Calculations on rutile ZnF2 (P42/mnm) (-1.5% uniaxial strain along [001]) with GGA-PBE (remark: without LO-TO splitting) yield a highest-frequency Γ mode without LO–TO splitting of 484 cm^-1. Experimentally, unstrained ZnF2 (P42/mnm) has a highest zone-centre phonon of 522 cm⁻¹ (polarized Raman scattering at room temperature). Calculations on ordered Cd0.5Hg0.5Te (P3m1) with PET-OMAD-S (machine-learned potential) (remark: without LO-TO splitting) yield a highest-frequency Γ mode without LO–TO splitting of 143 cm^-1.